Computed values

Sr4ZnTl (P4/mmm) by AM05 => formation energy from the elements -0.2 eV per atom
TiS (P63/mmc), -3.6% uniaxial strain along [1-100] by r²SCAN => volume 15 Å³/atom [lab value: unstrained TiS (P63/mmc): volume 15.18 Å³/atom (diffraction)]
Sr2NiCuSb2 (P-6m2), +1.2% biaxial strain in the (0001) plane by HISS+SOC => calculated Eg 0.0 eV
ZrPd3Si2 (P6/mmm) by PET-OMat-S (machine-learned potential) => volume 16 Å³/atom
Be5Co (F-43m, No. 216) by HSE => formation energy from the elements -0.1 eV per atom
As2HfMg (R-3m, No. 166) by LDA (remark: doubtful: it includes the strain energy of another functional's geometry) => formation energy from the elements -0.8 eV per atom
CaLa2Ru (P4/mmm, No. 123) by r²SCAN => ρλ figure of merit for c-axis transport 29.93 10⁻¹⁶ Ω m²
GePbSi6 (Amm2, No. 38) by PET-OMat-S (machine-learned potential) (remark: without LO-TO splitting) => ω_max(Γ) 467 cm⁻¹
CGe2Si2Zr (Imm2, No. 44) by HSE => formation energy from the elements 0.1 eV per atom
Ag3AuCa2 (R-3m, No. 166) by AM05 => formation energy from the elements -0.3 eV per atom
Li3Te4V (P-43m, No. 215) by r²SCAN (remark: without LO-TO splitting) => ω_max(Γ) 372 cm⁻¹
Na2LiAg3C6 (R32) by DD-RSH-CAM => calculated Eg 4.4 eV
ordered Sr0.5Ca0.5I2 (P2/m, No. 10), biaxial ε∥ = +1%, (100) plane by rVV10 (remark: without LO-TO splitting) => ω_max(Γ) 184 cm⁻¹
Bi3Cs2K2Mg4Sb (I4mm, No. 107) by HSE => formation energy from the elements -0.6 eV per atom
ordered Mo0.5W0.5V2 (F-43m, No. 216) by HISS => volume 14 Å³/atom
InLaO3 (P6_3/mmc, No. 194), biaxial ε∥ = -1.2%, (0001) plane by r²SCAN => strain energy Es 3.084 meV per atom, average in-plane stress (tensile positive) -2.470 GPa
Ti3TaSi2 (Cmmm) by GGA-PBEsol => lowest optical-branch frequency at the BZ center (negative for an imaginary mode) 160.9 cm⁻¹, EPC constant λ 0.472, conduction-electron mean free path at 300 K 2.940 nm
W2ZnS4 (Fd-3m) by PET-MAD-S 1.6 (machine-learned potential) => bulk modulus B0 130 GPa
AlCuInLiSe4 (I-4, No. 82) by rSCAN => calculated Eg 1.4 eV
GaGeP (P3m1, No. 156) by HSE => calculated lowest direct bandgap 1.507 eV
zinc blende HgS, uniaxial [001] strain of +0.5% by PET-MAD-S 1.6+D3(BJ) (machine-learned potential) (remark: without LO-TO splitting) => ω_max(Γ) 159 cm⁻¹ [lab value: HgS (F-43m): highest zone-centre phonon 177 cm⁻¹ (film, optical spectra)]
Ag2CuSbTe4 (Cmmm, No. 65) by GGA-PBEsol => mean density of states in a window of roughly ±0.4 eV centred on EF 0.471 states/eV per atom, arithmetic mean of the Voigt and Reuss shear moduli 25.61 GPa, modulus of elasticity (Hill average) 68.75 GPa, frequency of the highest optical mode at Γ in the computed cell 140.7 cm⁻¹, Poisson's ratio (Voigt–Reuss–Hill average) 0.342, polycrystalline P-wave velocity 3.679 km s⁻¹
MgAl2Te4 (R-3m) by r2SCAN+D3(BJ) => directional harmonic mean hole mass ⟨1/mh*⟩⁻¹ 1.451 mₑ
ordered Rb0.8K0.2H (R-3m, No. 166), biaxial ε∥ = -3%, (0001) plane by GGA-PBEsol => volume 24 Å³/atom